First-principles data

We ran SevenNet-l3i5 (machine-learned potential) on GeSi<sub>4</sub> (C2/m, No. 12) and found that its volume per atom is 21.0 Å3/atom. We ran LDA on InSbSe2Te (R3m) and found that its volume per atom is 26.6 Å3/atom. We ran PBE on Ta<sub>3</sub>Mn<sub>3</sub>Sb<sub>2</sub> (tantalum manganese antimonide) (Pmm2, No. 25) (under biaxial strain of +2.4% in the (010) plane) and found that its calculated E<sub>g</sub> is 0.00 eV. When copper diphosphide (CuP<sub>2</sub>) (P2<sub>1</sub>/c, No. 14) (uniaxially strained by +1.6% along [010]) is calculated with PET-OMAD-S+D3(BJ) (machine-learned potential), the volume per atom is 15.1 Å3/atom. Measurements on unstrained CuP2 (P21/c) find a volume of 16.14 Å³/atom (diffraction). We ran SevenNet-0 (machine-learned potential) on PdZrP<sub>2</sub> (palladium zirconium phosphide) (P4/nmm, No. 129) and found that its lowest zone-centre optic mode frequency (negative when imaginary) is -52.89 cm⁻¹. When intermetallic Co<sub>6</sub>PtNi (P-6m2, No. 187) is calculated with EAM (force field), the bulk modulus K is 197 GPa. We ran r²SCAN+rVV10 on InGaO<sub>3</sub> (indium gallium oxide) (R-3, No. 148) and found that its calculated E<sub>g</sub> is 2.46 eV. Experiment gives InGaO3 (β-Ga2O3 type, C2/m) a band gap of 3.3 eV (approximate). We ran HSE06 on Sc2GeSiO7 (Cm) (+1.6% biaxial strain in the (001) plane) (remark: doubtful: it includes the strain energy of another functional's geometry) and found that its E(ε) − E(0) is 1.659 meV atom⁻¹. We ran PBEsol on ZrHfSiO<sub>6</sub> (P2, No. 3) (uniaxially strained by +4.5% along [010]) (remark: doubtful) and found that its hole conductivity effective mass (directional harmonic mean) is 2.323 m_0. We ran PET-OMAD-S (machine-learned potential) on CdAs (cadmium arsenide) (Pbca, No. 61) (under biaxial strain of +0.8% in the (001) plane) and found that its E(ε) − E(0) is 0.786 meV atom⁻¹ and its average in-plane stress (σ<sub>xx</sub> + σ<sub>yy</sub>)/2 (tensile > 0) is 0.705 GPa. We ran HSE06@PBE on MgZn5Se6 (P3m1) (+1.6% biaxial strain in the (10-10) plane) and found that its calculated minimum vertical band gap is 2.433 eV. We ran LDA on GaAlN<sub>2</sub> (gallium aluminum nitride) (P3m1, No. 156) (uniaxially strained by +2% along [11-20]) and found that its calculated E<sub>g</sub> is 2.88 eV. We ran PBEsol on elpasolite Cs<sub>2</sub>LiLuCl<sub>6</sub> (P = 1.5 GPa) and found that its volume per atom is 25.8 Å3/atom. We ran PBE+U on RbK2Mn2F7 (I4/mmm, #139) and found that its total magnetic moment per atom is 0.00 Bohr magnetons per atom. We ran PBE+D3(BJ) on HfSSe (P3m1) (+3% biaxial strain in the (0001) plane) (remark: without LO-TO splitting) and found that its highest Γ-point phonon frequency is 286 cm⁻¹. When cuprite (red copper oxide) (under biaxial strain of +1.2% in the (111) plane) is calculated with PBEsol (remark: without LO-TO splitting), the highest Γ-point phonon frequency is 661 cm⁻¹. As measured, unstrained Cu2O (Pn-3m) has a highest zone-centre phonon of 79 meV (Γ4- (Γ15-) mode).